DFT results

## orthorhombic Cd3In2Pt3 (No. 25), ε_[010] = -0.5%, uniaxial
DFT (PBE) results
volume: 19 Å³ per atom

## ScAlO3 (R3), R3 order with 62% unlike pairs
LAK results
remark: doubtful: it includes the strain energy of another functional's geometry
formation energy: -3.5 eV per atom

## tetragonal CuFe (No. 141)
DFT (PBE) results
density of states within about 0.2 eV of the Fermi level: 0.842 states/eV per atom
mean Fermi velocity: 3.241 10⁵ m/s
spin polarisation near the Fermi level: -53.69 %
largest spin moment on one atom: 2.411 μB
Drude plasma energy (mean over directions): 5.666 eV
Drude plasma energy (in the basal plane): 5.458 eV
experimental value: Fe0.5Cu0.5 (alloy, Fm-3m): ordered moment = 2.35 μB (for Fe, low-temperature saturation magnetization)

## defect chalcopyrite Ga2HgSe4 (No. 82)
PET-OMat-S (machine-learned potential) results
lowest optical phonon at the zone centre (negative if imaginary): 47.63 cm⁻¹

## PbSiGe2 (P3m1)
DFT (PBEsol) results
formation energy: 0.2 eV per atom

## cubic ErPbZn (No. 216), (001) in-plane biaxial strain of -1.5%
DFT (PBEsol) results
remark: not the ground state
density: 10.16 g/cm³
mean distance to the nearest neighbour: 2.858 Å
shortest distance from Zn to its first shell of neighbours: 2.858 Å
longest distance from Zn to its first shell of neighbours: 2.858 Å
strain normal to the (001) plane: 0.790 %

## Sb2Te3, 2D slab
HSE06 hybrid DFT results
electron affinity: 4.1 eV

## trigonal LaLuO3 (No. 156), +1.6% (0001) biaxial strain, out-of-plane dimension fixed
DFT (PBEsol) results
mean distance to the nearest neighbour: 2.267 Å
shortest distance from O to its first shell of neighbours: 2.110 Å
longest distance from O to its first shell of neighbours: 3.087 Å

## InS (P63/mmc), on the lattice of InSe
r2SCAN+rVV10+SOC results
bulk modulus: 11 GPa

## rhombohedral CuO3Sn (No. 155), 5 GPa
DFT (PBEsol) results
volume: 11 Å³ per atom

## CaZrO3 (P4mm), on the lattice of PbZrO3
DFT (PBEsol) results
mean electron effective mass: 0.64 electron masses

## tetragonal GdY4Zn5 (No. 123)
PBE+U results
lattice constant a: 3.589 Å
lattice constant c: 17.90 Å